Calculations on tetragonal BaNiO5PdY in No. 99 with r2SCAN-L yield a reflectance R at λ = 589 nm of 43.39 %, a 589 nm refractive index of 1.786, an extinction coefficient at 589 nm of 2.204, a 193 nm refractive index of 1.939 and an extinction coefficient at 193 nm of 0.900.

Calculations on monoclinic InO8P2Sb in No. 12 with PBEsol yield a reflectance R at λ = 589 nm of 15.37 %, a 589 nm refractive index of 2.254, an extinction coefficient at 589 nm of 0.254, a 193 nm refractive index of 1.621 and an extinction coefficient at 193 nm of 0.855.

Calculations on trigonal C4MoSiTa2 in No. 156 with PBEsol yield a reflectance R at λ = 589 nm of 46.14 %, a 589 nm refractive index of 2.518, a 193 nm refractive index of 1.993 and an extinction coefficient at 193 nm of 2.248.

With r2SCAN, we obtain for tetragonal Al2MgSiZn in No. 107 a reflectance R at λ = 589 nm of 54.77 %, a 589 nm refractive index of 5.446, an extinction coefficient at 589 nm of 2.572 and an extinction coefficient at 193 nm of 2.290.

Calculations on Cu3Au-type Pd3Sn (-1.5% biaxial strain in the (111) plane) with AK13 yield a reflectance R at λ = 589 nm of 68.33 %, a 589 nm refractive index of 2.793, an extinction coefficient at 589 nm of 4.571, a 193 nm refractive index of 1.362 and an extinction coefficient at 193 nm of 1.658.

With r2SCAN, we obtain for tetragonal As2CaZn2 in No. 129 (on the lattice of CaCu2As2) a reflectance R at λ = 589 nm of 55.51 %, a 589 nm refractive index of 1.865, a 193 nm refractive index of 1.134 and an extinction coefficient at 193 nm of 2.272.

With optPBE-vdW, we obtain for AgCuHgSiSe4 in I-4 a reflectance R at λ = 589 nm of 27.22 %, a 589 nm refractive index of 2.896, an extinction coefficient at 589 nm of 0.859, a 193 nm refractive index of 1.984 and an extinction coefficient at 193 nm of 1.675.

With r2SCAN, we obtain for AgCu2O4 in Imma (-1.5% biaxial strain in the (010) plane) a reflectance R at λ = 589 nm of 36.58 %, a 589 nm refractive index of 2.846, an extinction coefficient at 589 nm of 1.777, a 193 nm refractive index of 1.689 and an extinction coefficient at 193 nm of 1.037.

Calculations on tetragonal AlBi2FeO6 in No. 123 with r2SCAN yield a reflectance R at λ = 589 nm of 27.76 %, a 589 nm refractive index of 3.227, an extinction coefficient at 589 nm of 0.024, a 193 nm refractive index of 1.773 and an extinction coefficient at 193 nm of 2.224.

Calculations on chalcopyrite As2CdSn in No. 122 (+1.5% biaxial strain in the (110) plane) with r2SCAN yield a reflectance R at λ = 589 nm of 37.40 %, a 589 nm refractive index of 3.292, an extinction coefficient at 589 nm of 1.616, a 193 nm refractive index of 1.274 and an extinction coefficient at 193 nm of 2.220. Experiment gives unstrained As2CdSn (I-42d) a refractive index of 3.7 (experimental value quoted from a compilation).

With PBEsol, we obtain for tetragonal GeMg4O5 in No. 139 (at 15 GPa) (remark: doubtful) a reflectance R at λ = 589 nm of 13.91 % and an extinction coefficient at 589 nm of 0.491.

Calculations on SbRuO3 in Pm-3m with revTPSS (remark: doubtful) yield a reflectance R at λ = 589 nm of 56.13 %, a 589 nm refractive index of 1.656 and an extinction coefficient at 589 nm of 2.836.

With rev-vdW-DF2, we obtain for tetragonal CoGeOS in No. 129 a reflectance R at λ = 589 nm of 46.12 %, a 589 nm refractive index of 1.764, an extinction coefficient at 589 nm of 2.336, a 193 nm refractive index of 2.041 and an extinction coefficient at 193 nm of 1.183.

Calculations on orthorhombic B4Mo3Pt in No. 47 with r2SCAN yield a reflectance R at λ = 589 nm of 60.41 %, a 589 nm refractive index of 3.155 and a 193 nm refractive index of 2.145.

Calculations on orthorhombic CrNi2Rh in No. 22 (-1.2% biaxial strain in the (001) plane) with r2SCAN (remark: doubtful) yield a reflectance R at λ = 589 nm of 64.80 %, a 589 nm refractive index of 2.911, an extinction coefficient at 589 nm of 4.217, a 193 nm refractive index of 0.870 and an extinction coefficient at 193 nm of 2.190.

With TM, we obtain for Ru6Al4SiGe in C2/m (+1% uniaxial strain along [100]) a reflectance R at λ = 589 nm of 29.49 %, a 589 nm refractive index of 2.742, an extinction coefficient at 589 nm of 1.246, a 193 nm refractive index of 2.843 and an extinction coefficient at 193 nm of 1.530.